A sheet of CoSe (R-3m) (2 layers) was studied in r2SCAN+rVV10, where its density of states within about 0.2 eV of the Fermi energy equals 0.853 states/eV per atom.
Within hybrid DFT (HSE06), the (112̄0) face of trigonal KAsSeO₆ (P312) (thickness t = 9.7 Å) is found to have a computed E_g (direct) of 4.243 eV.
The neutral Se vacancy (site 2 of 4) in monoclinic Ge₂SSe (Cm) (48-site supercell, all Δμ = 0 relative to the elemental phases) was studied in hybrid DFT (HSE06) (remark: doubtful: it includes the strain energy of another functional's geometry), where its formation energy equals 2.37 eV.
A 2D sheet of trigonal PdSeS (P3m1) (1-layer-thick film) was studied in HSE06+BSE, where its lowest direct exciton binding energy equals 0.390 eV and its E_opt (first bright exciton) equals 1.306 eV.
Pb incorporated on the Sn sublattice in a sheet of Sn₂HfF₈ (on 1 of 8 sublattice sites) was studied in PET-OMat-S (machine-learned potential), where its ΔE_sub equals -0.12 eV.
The (112̄0) face of trigonal MgCd₃STe₃ (P3m1) (thickness t = 4.5 Å) was studied in hybrid DFT (HSE06), where its computed E_g (direct) equals 3.256 eV.
Within DFT (r2SCAN), Y4BSeS2 (Cmmm) is found to have a ΔH_f of -1.87 eV per atom.
Within HSE06+D3(BJ), a 2D sheet of monoclinic TiS₂ (C2/m) (thickness of 2 layers) is found to have a computed band-gap energy of 0.66 eV. As measured, TiS2 (P-3m1) has a band gap of 1.0 eV (film, 1 layer, ARPES).
Within DFT-PBEsol, the neutral N vacancy (next to 4 Ti and 2 Zr) in monoclinic HfZr₃Ti₄N₄ (Pm) (24-site supercell) is found to have a density of states within about 0.4 eV of the Fermi energy of 0.638 states/eV per atom.
Within DFT (r2SCAN), tetragonal Au₆Ag (P4/mmm) is found to have a cell length a of 4.022 Å and a unit-cell edge length c of 8.138 Å.
Within hybrid DFT (HSE06), the (11-20) surface of MgCd4Se2Te3 (R3m) (8.9 Å film) is found to have a valence band maximum below the vacuum level of 6.05 eV.
Within DFT (r2SCAN), the (110) face of tetragonal HfZr₃CN₃ (P4mm) (thickness t = 6.9 Å) is found to have a surface formation energy of 1.58 J/m2.
Within MVS, the (112̄0) face of trigonal Ca₂Au₂AsSb (P3m1) (thickness t = 6.8 Å) is found to have a valence band maximum below the vacuum level of 4.70 eV.
As incorporated on the P sublattice in tetragonal UPTe (I4/mmm) (on 1 of 10 sublattice sites) was studied in BEEF-vdW (remark: doubtful: it includes the strain energy of another functional's geometry), where its ΔE_sub equals 0.21 eV.
Within DFT-PBEsol, a (100)-oriented slab of CaCu₉Cd₂ (≈8 Å thick, Cd → Hg substitution at the outermost Cd sites) is found to have a density of states within about 0.2 eV of the Fermi energy of 0.376 states/eV per atom.
Zr substituting for Al in monoclinic AlNbO4 (C2/m) (1 in 6) was studied in PET-OMat-S+D3(BJ) (machine-learned potential), where its ΔE_sub equals -0.59 eV.
Within DFT (LDA), Br incorporated on the S sublattice (site 5 of 5) in monoclinic Pb₂Sn₂HgS₅ (Cm) (on 1 of 15 sublattice sites) is found to have a computed max. energy gap near E_F of 0.599 eV and a computed E_LUMO − E_HOMO of 0.000 eV.
Within vdW-DF3-opt2, In incorporated on the Al sublattice (site 3 of 4) in trigonal Ag₂Cu₃Al₂ (P3m1) (x_In = 25%) is found to have a density of states within about 0.4 eV of the Fermi energy of 0.250 states/eV per atom.
Within SCAN+rVV10, the (010) face of orthorhombic Ba₂SeTe (Pmmn) (thickness t = 6.8 Å) is found to have a valence band maximum below the vacuum level of 4.39 eV.
Mn substituting for Ni (site 3 of 3) in La2Ni3P4 (P-4m2) (1 in 12) was studied in AM05, where its density of states within about 0.4 eV of the Fermi energy equals 0.448 states/eV per atom, its spin polarization P close to the Fermi level equals -8.78 %, its net spin magnetization integrated over the cell equals 3.318 μB and its largest single-site spin moment (m_max) equals 2.964 μB.
Within DFT-PBEsol, orthorhombic SrGeOSe₂ (P2₁2₁2₁) is found to have a hole effective mass (harmonic mean over directions) of 0.662 m₀, a Voigt–Reuss–Hill shear modulus of 16.12 GPa, a modulus of elasticity (Hill average) of 38.81 GPa, a Poisson's ratio (Voigt–Reuss–Hill average) of 0.204 and a longitudinal wave speed c_L in a polycrystal of 3.066 km s⁻¹.
Cd incorporated on the In sublattice (next to 1 Ag, 6 In and 4 Ni) in trigonal Ni₅AgIn₉ (P31m) (x_Cd = 11.1%) was studied in WC, where its density of states within about 0.4 eV of the Fermi energy equals 0.346 states/eV per atom.
A 2D sheet of rhombohedral TiVSnS₆ (R3) (thickness of 2 layers) was studied in vdW-DF3-opt1 (remark: doubtful: the cells may differ in a second way, such as a distortion that only some of them made, so their differences needn't come from the stated change), where its work function Φ equals 5.99 eV.
tetragonal VCo₄Ga₃ (I4/mmm) was studied in DFT (r2SCAN), where its density of states within about 0.2 eV of the Fermi energy equals 0.338 states/eV per atom, its spin polarization P close to the Fermi level equals 24.39 %, its Voigt–Reuss–Hill shear modulus equals 98.29 GPa, its modulus of elasticity (Hill average) equals 252.7 GPa, its elastic tensor component C11 equals 341.6 GPa and its elastic tensor component C12 equals 97.64 GPa.
A neutral Hg vacancy in MgHgS2 (I-42d) (40-atom cell, from the pure elements) was studied in r2SCAN+D3(BJ), where its formation energy equals 3.68 eV.
Within SevenNet-0 (machine-learned potential), a neutral Ga antisite on the P site (site 2 of 3) in triclinic Ga₂Al₂NP₃ (P1) (32-site supercell, all Δμ = 0 relative to the elemental phases) is found to have a formation energy of 1.49 eV.
As incorporated on the Te sublattice in tetragonal Pd₂MnTe₄ (I4₁/amd) (on 1 of 16 sublattice sites) was studied in optB86b-vdW, where its density of states within about 0.4 eV of the Fermi energy equals 0.644 states/eV per atom, its spin polarization P close to the Fermi level equals -13.25 %, its net spin magnetization integrated over the cell equals 9.499 μB and its largest single-site spin moment (m_max) equals 2.962 μB.
Within DFT-PBEsol, Bi substituting for Gd in hexagonal Gd2O3 (P-3m1) (1 in 12) is found to have a net spin magnetization integrated over the cell of 77 μB and a largest single-site spin moment (m_max) of 6.846 μB.
Within r2SCAN+rVV10, tetragonal LaCrCl₅F (I4mm) is found to have a largest single-site spin moment (m_max) of 2.551 μB.
cubic Li₃TaO₄ (I4̄3m) was studied in DFT (r2SCAN), where its hole effective mass (harmonic mean over directions) equals 2.178 m₀.
monoclinic Na₂PdZnO₄ (P2/m) was studied in hybrid DFT (HSE06), where its computed band-gap energy equals 1.76 eV.
Within r2SCAN+rVV10, Bi substituting for Ge (5-fold site) in Fe2Ge3 (P-4c2) (1 in 24) (remark: doubtful) is found to have a computed max. energy gap near E_F of 0.288 eV and a computed E_LUMO − E_HOMO of 0.000 eV.